Simulation summary

## MgPtAgIn intermetallic in F-43m, on the lattice of MgPtCuIn
DFT-HSE06 results
lowest zone-center optical phonon frequency (negative if imaginary): 103.4 cm^-1

## WFe3Si2 in P4/mmm, -0.75% uniaxial strain along [100]
DFT-PBEsol results
lowest zone-center optical phonon frequency (negative if imaginary): 127.3 cm^-1

## V10AgAu intermetallic in C2/m
DFT-PBEsol results
lowest zone-center optical phonon frequency (negative if imaginary): 46.23 cm^-1

## rutile GeO2 in P42/mnm, +4.5% shear strain between [001] and [110]
r2SCAN+D3(BJ) results
lowest zone-center optical phonon frequency (negative if imaginary): 162.2 cm^-1
⟨ε_∞⟩: 3.991
direction-averaged n(0): 1.998
experiment: unstrained GeO2 (P42/mnm): electronic permittivity 4.1 (in the basal plane); unstrained GeO2 (tetragonal, rutile, P42/mnm): refractive index 2.05